When the (010) surface of LaCO in C2/m (4.0 Å film) is calculated with HSE06@PBE, the calculated minimum direct band gap is 5.219 eV.
We ran DFT (PBEsol) on laurionite-type SrHOI and found that its calculated minimum direct band gap is 3.822 eV.
We ran hybrid DFT (HSE06) on the (110) facet of CuGe3As4 in No. 31 (10.4-Å-thick slab) and found that its calculated minimum direct band gap is 0.715 eV.
We ran HSEsol+SOC on the (100) facet of PtSnSe in No. 29 (6.3-Å-thick slab) and found that its calculated minimum direct band gap is 0.683 eV.
We ran DFT (PBEsol) on the (010) facet of Ba2Y2O5 in No. 12 (8.5-Å-thick slab) and found that its calculated minimum direct band gap is 2.516 eV.
When Pb4SSe3 in C2/m is calculated with hybrid DFT (HSE06), the calculated minimum direct band gap is 0.805 eV.
When the (100) facet of Ca2PtO4 in No. 55 (11.4-Å-thick slab) is calculated with hybrid DFT (HSE06), the calculated minimum direct band gap is 1.707 eV.
We ran DFT (PBEsol) on the (010) surface of Ta2SnO6 in C2/m (7.7 Å film) and found that its calculated minimum direct band gap is 2.521 eV.
When MgSbSe2Br in No. 12 is calculated with hybrid DFT (HSE06), the calculated minimum direct band gap is 2.317 eV and the hole eff. mass (directional harmonic avg.) is 1.677 m0.
When the (010) facet of CsCl2 in No. 12 (9.4-Å-thick slab) is calculated with hybrid DFT (HSE06), the calculated minimum direct band gap is 2.876 eV.
When the (100) facet of CdZn2S3 in No. 44 (9.7-Å-thick slab) is calculated with hybrid DFT (HSE06), the calculated minimum direct band gap is 3.102 eV.
When the (001) facet of MgH2OCl2 in No. 62 (5.6-Å-thick slab) is calculated with DFT (r2SCAN), the calculated minimum direct band gap is 4.808 eV.
We ran hybrid DFT (HSE06) on cuprous oxide in No. 96 and found that its calculated minimum direct band gap is 1.162 eV. Experiment gives Cu2O (cuprite, Pn-3m) a band gap of 2.1 eV.
We ran BEEF-vdW on the (11-20) facet of YAlCO in No. 186 (8.6-Å-thick slab) and found that its calculated minimum direct band gap is 1.250 eV.
When the (010) facet of ordered In0.5GaAl0.5O3 in No. 15 (9.0-Å-thick slab) is calculated with r2SCAN+rVV10, the calculated minimum direct band gap is 1.804 eV.
When the (100) facet of ordered Cd0.4Hg0.4Zn0.2Se in No. 119 (6.4-Å-thick slab) is calculated with DFT (r2SCAN), the calculated minimum direct band gap is 1.107 eV.
We ran HSEsol+SOC on the (100) facet of CsTiSeS2 in No. 2 (21.5-Å-thick slab) and found that its calculated minimum direct band gap is 1.794 eV.
We ran HISS on the (100) facet of ordered In0.4Al0.6N in No. 5 (10.9-Å-thick slab) and found that its calculated minimum direct band gap is 2.141 eV.
When CdZn3S4 in Pmn21 is calculated with hybrid DFT (HSE06), the calculated minimum direct band gap is 2.899 eV. Experimentally, Cd0.25Zn0.75S (alloy, P63mc) has a band gap of 3.2 eV (film, optical absorption).
We ran DFT (PBEsol) on antimony trioxide in No. 56 and found that its calculated minimum direct band gap is 1.838 eV. As measured, Sb2O3 (Pccn) has an optical gap of 3.32 eV (taking the transition as direct, at an unstated temperature, by diffuse reflectance, on a powder).
When the (010) facet of SrCuBiS3 in No. 11 (7.9-Å-thick slab) is calculated with hybrid DFT (HSE06), the calculated minimum direct band gap is 2.157 eV.
When zinc aluminum selenide in No. 121 is calculated with DFT (r2SCAN), the calculated minimum direct band gap is 2.694 eV. Experimentally, ZnAl2Se4 (I-4) has a band gap of 3.52 eV (13 K, optical energy gap).
We ran hybrid DFT (HSE06) on the (100) facet of ordered Cd0.2Hg0.8Se0.4Te0.6 in No. 119 (9.0-Å-thick slab) and found that its calculated minimum direct band gap is 1.264 eV.
When the (100) facet of ordered Mg0.4Cd0.4Zn0.2S in No. 44 (8.0-Å-thick slab) is calculated with HSE12s+SOC, the calculated minimum direct band gap is 3.325 eV.
When the (0001) facet of Sr3CoC3N3 in No. 176 (10.7-Å-thick slab) is calculated with r2SCAN+rVV10, the calculated minimum direct band gap is 0.790 eV.
When the (11-20) facet of ordered AlAs0.4Sb0.6 in No. 160 (4.2-Å-thick slab) is calculated with hybrid DFT (HSE06), the calculated minimum direct band gap is 2.360 eV.
We ran hybrid DFT (HSE06) on ScGaO3 in No. 15 and found that its calculated minimum direct band gap is 5.415 eV.
We ran GW (G0W0@r2SCAN) on a 2D slab of ScGeBiTe4 in No. 160 (1L) and found that its calculated minimum direct band gap is 1.450 eV.
We ran HSE03 on the (110) surface of Cs2GeBr6 in Fm-3m (7.5 Å film) and found that its calculated minimum direct band gap is 2.282 eV.
We ran HSE06+D3 on a sheet of 4H-AgI in P63mc (4 layers) and found that its calculated minimum direct band gap is 2.740 eV and its hole eff. mass (directional harmonic avg.) is 0.685 m0. In the lab, bulk AgI (wurtzite, P63mc) shows a band gap of 2.8 eV (300 K).
When the (100) facet of Ca2CdSbBi in No. 36 (4.7-Å-thick slab) is calculated with HISS, the calculated minimum direct band gap is 1.281 eV.
When the (010) facet of Cs2Al2P2S in No. 12 (9.9-Å-thick slab) is calculated with TASK, the calculated minimum direct band gap is 2.803 eV.